- alpha-silicon nitride [P31c]: DFT (r2SCAN) theoretical density 3.19 g/cm^3, decomposition energy (negative if stable) -497 meV per atom, energy of cohesion 6.02 eV atom⁻¹; vs measured: density = 3.18 g/cm³ (α, x-ray diffraction), cohesive energy = 3993.2 kJ/mol, or 5.9124 eV per atom (α)
- orthorhombic Ra₂CuCd [Cmcm]: DFT (r2SCAN) formation energy per atom -0.1 eV atom⁻¹
- tetragonal YPdPt₂ [P4/mmm]: DFT (r2SCAN) electrical resistivity of a square nanowire 8 nm wide at 300 K (r2SCAN) 22.4 micro-ohm cm
- orthorhombic Y₂AlSi₂ [Immm]: DFT (r2SCAN) cell volume per atom 20 Å^3/atom; vs measured: volume = 20.17 Å³/atom (diffraction)
- triclinic K₂Li₃InO₄ [P1̄], temperature: 300, mass of: In, mass: 204.4: Boltzmann equation in r²SCAN, with In's mass set to 204.4 wave-like tunneling fraction of the lattice thermal conductivity at 300 K from the Boltzmann transport equation in r2SCAN with the mass of one element altered 25 %, Γ_4ph/Γ_total of heat-carrying phonons at 300 K (r2SCAN, BTE, mass of one element changed) 17 %, Λ50 at 300 K (phonon BTE, r2SCAN, mass of one element changed) 16.4 nm
- orthorhombic thallium bismuth selenide [Amm2]: DFT-PBE cell volume per atom 33 Å^3/atom
- monoclinic NiBi₆Br [C2/m]: r²SCAN+rVV10 formation energy per atom -0.1 eV atom⁻¹
- orthorhombic SbAsO₄ [Pnma]: hybrid DFT (HSE06) magnetic moment 0.0 Bohr magnetons per atom
- tetragonal MgPd₂Sn₂ [P4̄m2]: r²SCAN, for the best-conducting or the mean polarisation lowest plasmon resonance energy (max-conductivity or avg. polarization) 7.20 eV
- orthorhombic Ag₂TiOF₄ [Pnma]: r²SCAN+rVV10 with independent particles and HSE06's gap electronic contribution to the relative permittivity at the independent-particle level 3.53, reciprocal dispersive power 22.7, polarization anisotropy of the absorption onset 0.18 eV, absorption coefficient at 589 nm 0.00 per μm
- TaNbO2Cl4 [Cm]: r²SCAN+rVV10 magnetic moment 0.0 Bohr magnetons per atom
- rhombohedral Li₂TiWO₆ [R3]: DFT-PBEsol formation energy per atom -2.5 eV atom⁻¹